Computed values

Crystal	Symmetry	Case	Theory	Remark	ω_max(Γ) [cm^-1]	measured
CsKNa2Te2	P4mm	+2.4% biaxial strain in the (110) plane, other dimensions held	DFT (PBEsol)	without LO-TO splitting	170	-
tetragonal HfZr4Zn	No. 123	-	DFT (PBEsol)	without LO-TO splitting	185	-
Ga2S2Te	I41md	+1.5% biaxial strain in the (110) plane	r2SCAN meta-GGA	without LO-TO splitting	377	-
orthorhombic MnPt5	No. 65	-1% biaxial strain in the (010) plane	PET-OMat-S (machine-learned potential)	without LO-TO splitting	201	-
K5CuO2Te	P4/mmm	-	DFT (PBEsol)	without LO-TO splitting	627	-
tetragonal thallium gallium sulfide	No. 140	-	HSE06 hybrid DFT	without LO-TO splitting	388	-
monoclinic magnesium tetraphosphide	No. 14	-	DFT (PBEsol)	without LO-TO splitting	479	-
trigonal KLiMgTe2	No. 156	-	PET-OMAD-S+D3(BJ) (machine-learned potential)	without LO-TO splitting	333	-
monoclinic BaBi2O4	No. 12	-	HSE06+D3(BJ)	without LO-TO splitting	685	-
Sn4SSeTe2	R3m	+3.6% biaxial strain in the (11-20) plane, other dimensions held	PET-OMat-S (machine-learned potential)	doubtful: the cells may differ in a second way, such as a distortion that only some of them made, so their differences needn't come from the stated change; without LO-TO splitting	182	-
antiperovskite Co3MgC	-	-	r2SCAN meta-GGA	doubtful: the cell isn't fully relaxed; without LO-TO splitting	638	-
YScO3	Imma	at 5 GPa	DFT (PBEsol)	without LO-TO splitting	725	-
tetragonal NaAg4Cl5	No. 139	+1.5% uniaxial strain along [001]	r2SCAN meta-GGA	without LO-TO splitting	198	-
trigonal Zr2Se	No. 164	-	DFT-LDA	without LO-TO splitting	246	-
tetragonal dirubidium oxide	No. 136	-	DFT-LDA	without LO-TO splitting	275	-
monoclinic BaCaN4	No. 5	-3% biaxial strain in the (001) plane	DFT (PBEsol)	without LO-TO splitting	1603	-
LaInSi2	P-3m1	-3% biaxial strain in the (11-20) plane	r2SCAN meta-GGA	without LO-TO splitting	325	-
hexagonal Zn3S2Te	No. 186	-	r2SCAN meta-GGA	without LO-TO splitting	335	-
trigonal PbGe2Si5	No. 156	-	r2SCAN meta-GGA	without LO-TO splitting	467	-
monoclinic MgLi2SnSSe3	No. 8	-	r2SCAN meta-GGA	without LO-TO splitting	364	-
NaCl-type tin(II) selenide	-	-4.5% uniaxial strain along [111]	DFT (PBEsol)	without LO-TO splitting	68	-
Pb4SSe3	R3m	-	DFT (PBEsol)	without LO-TO splitting	233	-
tetragonal cadmium silicon phosphide	No. 122	+1% uniaxial strain along [100]	PET-OMAD-S (machine-learned potential)	without LO-TO splitting	470	-
tetragonal CoNiAl2	No. 123	-	PET-OMat-S (machine-learned potential)	without LO-TO splitting	364	-
Al8NP7	P-4m2	-	PET-OMat-S (machine-learned potential)	without LO-TO splitting	521	-
rhombohedral PtN2O2	No. 166	-	DFT-LDA	doubtful: it relaxed to a cell whose proportions differ from the given one's by over 8%; without LO-TO splitting	2288	-
tetragonal Be2Mg2SeTe3	No. 115	-	r2SCAN meta-GGA	without LO-TO splitting	482	-
rhombohedral LN	No. 161	+1.2% shear strain between [0001] and [1-100]	r2SCAN meta-GGA	without LO-TO splitting	889	unstrained LiNbO3 (R-3): highest zone-centre phonon 738 cm⁻¹ (powder, Raman scattering)
TaZr2W3C3	P3m1	-	PET-OMat-S (machine-learned potential)	without LO-TO splitting	629	-
cubic K2SnNbO6	No. 225	-	MACE-MPA-0 (machine-learned potential)	without LO-TO splitting	736	-
rhombohedral BaNi3	No. 166	+1% uniaxial strain along [0001]	PET-OMat-S (machine-learned potential)	without LO-TO splitting	256	-
monoclinic Mg2Nb2O7	No. 12	-	PET-OMAD-S (machine-learned potential)	without LO-TO splitting	904	-